Simulation summary

1. α-Li$_3$N, (10-10)-plane biaxial strain: -3%: GW (G0W0 from PBE) calculated smallest valence-to-conduction band gap at the same k-point 2.227 eV
2. Fe$_6$GaSn [P4/mmm]: LDA net magnetization 1.71 μ_B/atom
3. CdZnSi$_2$O$_6$ [C2/c]: SevenNet-0 (machine-learned potential) atomic volume 11.8 Å³/atom
4. LiNbO3-type MgSiO$_3$, -2.4% uniaxial deformation along [1-100]: rigid-ion Morse (force field) lowest optical phonon frequency at Γ (imaginary shown as negative) 203.7 cm⁻¹
5. Ge$_2$V$_2$Te$_5$ [P-3m1], ordered, space group P-3m1, 29% unlike pairs: rVV10 atomic volume 27.2 Å³/atom
6. BaSrTi$_2$O$_6$ [Amm2], at p = 2 GPa: PBEsol atomic volume 12.1 Å³/atom
7. zinc-blende FeN [F-43m], (001) biaxial strain, ε$_∥$ = +2.4%, ε$_⊥$ = 0: PBEsol lowest optical phonon frequency at Γ (imaginary shown as negative) 608.0 cm⁻¹
8. ZrN [P6$_3$/mmc]: PBE (remark: doubtful) avg. Fermi velocity v$_F$ 4.602 10⁵ m/s
9. CsPbI$_3$ [I4/mcm], +2.4% uniaxial deformation along [100]: PBE+D3 calculated smallest valence-to-conduction band gap at the same k-point 1.435 eV
10. In$_2$Ga$_2$PSbAs$_2$ [C2]: CHGNet 0.3.0 (machine-learned potential) atomic volume 27.0 Å³/atom
11. CoFe [P-6m2]: PBE cell length a 2.499 Å, length of lattice vector c 4.200 Å, theoretical density 8.390 g/cm^3, ⟨d$_{NN}$⟩ 2.499 Å, min. Fe–1NN distance 2.499 Å, distance from Fe to its farthest first-shell neighbor 2.548 Å; vs measured: CoFe (wairauite, Pm-3m): density = 8.23 g/cm³ (calculated from X-ray cell)
12. Ga5P4As [Imm2]: SevenNet-l3i5 (machine-learned potential) lowest optical phonon frequency at Γ (imaginary shown as negative) 70.76 cm⁻¹
13. Si$_2$N$_2$O [Cmc2$_1$], (010)-plane biaxial strain: -3%: PBE cell length a 8.697 Å, lattice constant b 5.624 Å, length of lattice vector c 4.751 Å, theoretical density 2.864 g/cm^3, ⟨d$_{NN}$⟩ 1.662 Å, min. O–1NN distance 1.628 Å; vs measured: Si2N2O (Cmc21): a = 8.871, b = 5.491, c = 4.85 Å (diffraction, on the paper's own axes); unstrained Si2N2O (sinoite, Cmc21): density = 2.84 g/cm³ (calculated density)
14. HfZrO$_4$ [P2$_1$], (001)-plane biaxial strain: -3.6%: PBEsol calculated smallest valence-to-conduction band gap at the same k-point 4.004 eV
15. bcc Li: PBE bulk elastic modulus 14 GPa; vs measured: bulk modulus = 11.55 GPa (isothermal)
16. Mo$_2$CoAl [F-43m]: PW91 (remark: doubtful) mean density of states in a window of roughly ±0.2 eV centred on E$_F$ 0.605 states/eV per atom
17. TiMoRe2 [Fm-3m], -1% biaxial strain in the (110) plane: PBE (remark: without LO-TO splitting) highest phonon wavenumber at q = 0 (without LO–TO splitting) 286 cm⁻¹
18. CoBrCl, sheet, +1.5% biaxial strain in its plane: r2SCAN conduction band minimum below the vacuum level 5.27 eV
19. Ca$_4$Al$_2$Mn$_2$O$_{11}$ [P4/mmm]: PBEsol (remark: not the ground state) mean density of states in a window of roughly ±0.4 eV centred on E$_F$ 0.078 states/eV per atom, spin polarization near the Fermi level 70.40 %, highest spin magnetic moment among all atomic sites 2.581 Bohr magnetons
20. WSiC2 [P3m1], -0.5% biaxial strain in the (0001) plane: LDA calculated band gap 0.00 eV
21. LaN [Fm-3m], lattice fixed to that of InN: rev-vdW-DF2 DOS at the Fermi level 0.378 states/eV per atom, avg. Fermi velocity v$_F$ 7.005 10⁵ m/s
22. HfNbGa$_4$ [Pmmm]: PET-OMat-S (machine-learned potential) polycrystalline shear modulus in the Voigt-Reuss-Hill approximation 51.87 GPa, VRH-averaged elastic modulus E 133.2 GPa, isotropic Poisson ratio (VRH) 0.284, isotropic aggregate V$_P$ 4.423 km/s, polycrystalline transverse sound velocity 2.429 km/s, elastic-constant Debye temperature T$_D$ 311.5 K
23. GaAlSb$_2$ [P3m1], (11-20)-plane biaxial strain: -4.5%: PBE0 calculated smallest valence-to-conduction band gap at the same k-point 0.930 eV
24. Ge$_5$Si [P3m1], (0001)-plane biaxial strain: +1%: PET-MAD-S 1.6 (machine-learned potential) (remark: without LO-TO splitting) highest phonon wavenumber at q = 0 (without LO–TO splitting) 386 cm⁻¹